DFT results

wolframite-type scandium niobate [#13]
functional: evGW0@r2SCAN
calculated widest DOS gap near the Fermi level E_F: 5.562 eV
calculated energy gap between occupied and unoccupied states: 5.562 eV
observed: band gap = 4.8 eV (monoclinic wolframite-type, powder, UV-vis diffuse reflectance)

CaMg₃Bi₃ [#148], Oᵢ× defect, supercell size: 28 atoms
functional: v2-sregTM
density of states within about 0.4 eV of the Fermi energy: 0.310 states/eV per atom